Computed values

cubic Ag3Li (space group Pm-3m) was studied in DFT-r2SCAN, where its volume equals 16.6 Å³ per atom.
tetragonal As2Co2Lu (space group I4/mmm) was studied in DFT-PBEsol, where its volume equals 14.9 Å³ per atom.
Within PET-MAD-S 1.6 (machine-learned potential), orthorhombic Cu2TaW3 (space group Cmmm) (-3% uniaxial deformation along [010]) is found to have a volume of 14.7 Å³ per atom.
rhombohedral Ga6S2Se3 (space group R-3m) was studied in DFT-r2SCAN, where its volume equals 20.8 Å³ per atom.
Within rev-vdW-DF2, trigonal Al2Mg2S2Se3 (space group P-3m1) is found to have a volume of 22.1 Å³ per atom.
Within DFT (LDA), rhombohedral Li2O6SiTe (space group R3) is found to have a volume of 9.6 Å³ per atom.
GaAl2BP4 (space group Imm2) was studied in MACE-MPA-0 (machine-learned potential), where its volume equals 18.2 Å³ per atom.
tetragonal Mg2S2SnTe (space group I4/mmm) was studied in rMS-RPBEl, where its volume equals 23.9 Å³ per atom.
When unstrained InTe (Fm-3m) is measured, the volume is 29.22 Å³/atom (diffraction). Within BEEF-vdW, tetragonal InTe (space group I4/mcm) (-0.8% biaxial strain in the (100) plane) is found to have a volume of 35.0 Å³ per atom.
Within PET-OMat-S (machine-learned potential), tetragonal AlNbPd2 (space group P4/mmm) is found to have a volume of 15.4 Å³ per atom.
When Bi (R-3m) is measured, the volume is 35.38 Å³/atom (diffraction). Bi (space group Pnma) was studied in SevenNet-0 (machine-learned potential) (remark: doubtful), where its volume equals 35.3 Å³ per atom.
orthorhombic Co6TaW (space group Pmm2) (+2% biaxial strain parallel to (001)) was studied in DFT-PBEsol, where its volume equals 11.7 Å³ per atom.